compound & space group & theory & remark & formation energy from the elements [eV per atom] & measured \\
\hline
L10 AuCu & P4/mmm & RPA@r2SCAN & - & -0.07 & formation enthalpy -18 kJ/mol (at 320 K, by liquid tin solution calorimetry) \\
Re2MoS5Se & Cm & SCAN+rVV10 & - & -0.55 & - \\
CuKO & I4/mmm & HSE & - & -1.02 & - \\
SrY$_{2}$O$_{4}$ (strontium yttrate) & Cmcm & r²SCAN & - & -3.61 & - \\
InSr$_{2}$NaI$_{4}$Br$_{2}$ & P1 & r²SCAN & - & -1.80 & - \\
InBiS$_{3}$ & Cmc2$_{1}$ & r2SCAN+rVV10 & doubtful: it includes the strain energy of another functional's geometry & -0.62 & - \\
Rh$_{2}$Sb & Fm$\bar{3}$m & r²SCAN & - & -0.38 & - \\
Rh$_{2}$Ir$_{2}$RuCuW$_{2}$ & C222 & HSE & - & -0.21 & - \\
Cu$_{4}$Ca$_{2}$SeS$_{3}$ & Cm & r2SCAN-L & doubtful: it includes the strain energy of another functional's geometry & -1.02 & - \\
PtZrHfTe$_{6}$ & P3m1 & r2SCAN-L & doubtful: it includes the strain energy of another functional's geometry & -0.78 & - \\
AlGaBeSe$_{4}$ & I$\bar{4}$ & HSE & - & -0.88 & - \\
rock-salt germanium(II) sulfide & Fm$\bar{3}$m & HSE & - & -0.13 & GeS (orthorhombic, Pnma): formation enthalpy -69 kJ/mol \\